Within SevenNet-l3i5+D3(BJ) (machine-learned potential), Nb2O5 in Pbam is found to have an average volume per atom of 17.4 Å³ per atom. Experiment gives Nb2O5 (C2/c) a volume of 11.91 Å³/atom (diffraction).